Computed values

AgCu₄Dy in F4̄3m, No. 216 | HSE (remark: doubtful: the run may have ended in a false, metastable or unconverged electronic or spin state) | net moment: 0.80 μB per atom [expt.: saturation moment per atom 1.47 μB (AuBe5 type, polycrystal, 4.2 K, extrapolated to infinite field, Faraday magnetization)]
As₂Cd in I4₁22, No. 98, (100) biaxial strain, ε = -0.8% | r²SCAN | mean electron mass: 0.11 electron masses [expt.: unstrained As2Cd (I4122): electron mass 0.2 m_e]
413 MAX phase AlN₃Ti₄ | r2SCAN+D3(BJ) | volume: 11.1 Å³ per atom [expt.: volume 11.33 Å³/atom (diffraction)]
La₃Ni₂Pd in P4/mmm, No. 123 | r²SCAN | energy of formation: -0.38 eV per atom
Ga₄MnNi₅ in P4/mmm, No. 123 | BEEF-vdW | density of states within about 0.2 eV of the Fermi level: 0.539 states/eV per atom | spin polarisation near the Fermi level: -10.19 % | largest spin moment on one atom: 3.579 μB
AgPt₂Sn₄ in R3̄m, No. 166 | WC | theoretical band gap: 0.00 eV
S₉TaTeW₄ in R3m, No. 160 | vdW-DF-C09 | density of states within about 0.4 eV of the Fermi level: 0.157 states/eV per atom
AuMgY₂ in Fm3̄m, No. 225 | GGA-PBEsol | density: 6.949 g/cm³ | mean distance to the nearest neighbour: 3.140 Å | lattice constant a: 7.253 Å | mean distance from the Mg site to its 8 nearest neighbours: 3.140 Å